* Ni2SiO4 (Fd-3m), Ga substituting for Si, 12.5% Ga: DFT (PBEsol) (remark: doubtful) calculated energy of the lowest unoccupied state relative to the highest occupied state 0.000 eV
* W₂SSe₃ (C2/m), atomically thin sheet, 2L: PBE+D3(BJ) (remark: doubtful) m_e* 0.74 mₑ
* Co4GeSi3 (R3), Al substituting for Co (next to 6 Co, 1 Ge and 6 Si), 1 in 16: DFT (PBE) cell parameter a 6.369 Å, length of lattice vector c 7.905 Å, average distance from the dopant site to its 13 nearest neighbors 2.621 Å, relative change in volume per atom 2.168 %
* ZrTiO4 (P21/m): HSEsol calculated band gap E_g 5.0 eV [lab value: ZrTiO4 (alloy, Pbcn): band gap 3.65 eV (diffuse reflectance at room temperature)]
* (010)-oriented CsRbLu₂Se₄ surface (C2/m), d_slab = 8.4 Å: DFT (PBE) surface energy γ 0.4 J/m^2
* CdZnAl₃GaO₈ (R3m): DFT (PBEsol) m_e* 0.30 mₑ
* (110)-oriented CoNiSi₂ surface (Pmc2₁), d_slab = 8.2 Å: DFT (PBEsol) mean nearest-neighbour distance 2.225 Å, vertical distance between the film's topmost and bottommost nuclei 6.766 Å, separation of the closest pair of atoms 2.193 Å
* InBi (indium monobismuthide) (P6₃/mmc), (101̄0) surface plane, d_slab = 14.4 Å: DFT (PBE) calculated band gap E_g 0.0 eV
* In3P2Sb (Imm2), (010) surface, 19.4 Å film: DFT (PBEsol) ionization energy 4.6 eV
* HfSeTe (P3m1), neutral Hf vacancy, 27-atom cell: optB88-vdW DOS near E_F (about ±0.4 eV) 0.327 states/eV per atom
* TaMo, thin film exposing the (100) face, approx. thickness 10 Å, W instead of the outermost Ta: vdW-DF-cx DOS near E_F (about ±0.2 eV) 1.522 states/eV per atom
* GaBNP (P3m1): DFT (r2SCAN) atomic volume 12 Å^3/atom
* (112̄0)-oriented BaAlSi surface (P6̄m2), d_slab = 6.4 Å: DFT (PBEsol) work function 3.3 eV
* RuAsP (Pmn2₁): B3LYP calculated largest eigenvalue gap in the neighborhood of the Fermi level 1.519 eV, calculated energy of the lowest unoccupied state relative to the highest occupied state 1.519 eV [lab value: RuAsP (phase not stated): band gap 0.8 eV]
* Sn₂SiS₄ (P2₁/c), Au_Sn (3-fold site), site fraction 1/8: PBE0@PBE calculated energy of the lowest unoccupied state relative to the highest occupied state 1.373 eV, total spin magnetic moment of the cell 0.996 μB, largest on-site spin moment 0.255 μB
* CdHg3Te4 (Pmm2), neutral Te interstitial, 32-atom cell, from the pure elements: rev-vdW-DF2 (remark: doubtful: it includes the strain energy of another functional's geometry) formation enthalpy 1.3 eV